First-principles data

- tetragonal SrLaInO4 (I4mm): GW (G0W0 from PBE) computed band gap 4.43 eV
- Pd3P2S8 (P-3m1): DFT (LDA) computed band gap 1.36 eV; vs experiment: band gap 2.12 eV
- rhombohedral lithium bismuthate (LiBiO3) (R-3c), external pressure of 4 GPa: HSE06+D3(BJ) computed band gap 1.88 eV; vs experiment: LiBiO3 (Pccn) at ambient pressure: optical gap 1.7 eV (diffuse reflectance)
- PtSe2, sheet, +2.4% uniaxial strain in its plane, at right angles to a shortest lattice vector, other dimensions held: DFT-HSE06 computed band gap 1.92 eV